Cs2V2O6·H2O (Pbcm): calculated and measured properties

Volume: calculated: r2SCAN 18.03 Å³/atom | lab: 18.03 Å³/atom (diffraction)